TaVMoP3 in P-6, #174
functional: PBE+rVV10L
DOS near E_F (about ±0.2 eV): 0.490 states/eV per atom

MgZnO2 in P4/mmm, #123, +2.4% biaxial strain parallel to (110)
functional: DFT (PBEsol)
V/N: 9.8 Å3/atom

SiC in P-6m2, -1% biaxial strain in the (0001) plane
functional: hybrid DFT (HSE06)
calculated lowest direct band-gap energy E_dir: 2.749 eV
measured: unstrained SiC (cubic, F-43m): smallest direct gap 6.0 eV (300 K)

orthorhombic OsB2 in Pmmn, #59, -1.2% biaxial strain parallel to (010)
functional: DFT (r2SCAN)
DOS near E_F (about ±0.2 eV): 0.174 states/eV per atom
polarization-averaged intraband plasma energy: 4.686 eV
direction-averaged ρλ: 15.55 10⁻¹⁶ Ω m²
elastic strain energy: 5.873 meV per atom
mean in-plane stress σ_∥ (positive = tensile): -8.845 GPa

Al2PAs in P3m1, #156, -1.2% biaxial strain parallel to (11-20)
functional: DFT (PBE)
hole eff. mass (directional harmonic avg.): 0.333 mₑ
elastic strain energy: 3.128 meV per atom
mean in-plane stress σ_∥ (positive = tensile): -1.851 GPa

Ga3P2Sb in I-4m2, #119, in the Ga3P2As lattice
functional: DFT (PBEsol)
calculated energy band gap: 0.48 eV
measured: Ga3P2Sb (alloy, F-43m): band gap 1.65 eV (film)

Heusler LiPd2Ge in Fm-3m, #225, -3% uniaxial deformation along [001], cell otherwise fixed
functional: DFT (PBEsol)
remark: without LO-TO splitting
highest Γ-point phonon frequency: 425 cm⁻¹

InN, +3% biaxial strain parallel to (0001)
functional: DFT (PBEsol)
bulk modulus B: 113 GPa
measured: unstrained InN (P63mc): bulk modulus 125.5 GPa (powder, x-ray diffraction in a diamond-anvil cell)

AlB2-type YSi2
functional: DFT (PBEsol)
density ρ: 4.315 g/cm³
average nearest-neighbor distance: 2.584 Å
lattice parameter a: 4.072 Å
c-axis lattice parameter: 3.887 Å
mean distance d_avg of the 3 nearest atoms from the Si site: 2.351 Å
measured: density 4.265 g/cm³ (hexagonal, X-ray), a = 3.85, c = 4.14 Å (AlB2 type)

marcasite FeS2, [001] axis strained uniaxially by -1.5%
functional: DFT (PBEsol)
lowest optical-branch frequency at the BZ center (negative for an imaginary mode): 210.2 cm⁻¹
average lattice thermal conductivity at 300 K: 67.45 W/(m·K)
average lattice thermal conductivity of the isotopically pure crystal at 300 K: 73.31 W/(m·K)
measured: unstrained FeS2 (pyrite, Pa-3): thermal conductivity 37.9 W/(m K) (273 K)

AlB2-type TaB2
functional: DFT (PBE)
DOS near E_F (about ±0.4 eV): 0.333 states/eV per atom

SrGaSiH in P3m1, #156
functional: PET-OMAD-S (machine-learned potential)
V/N: 18.0 Å3/atom
measured: volume 19.00 Å³/atom (diffraction)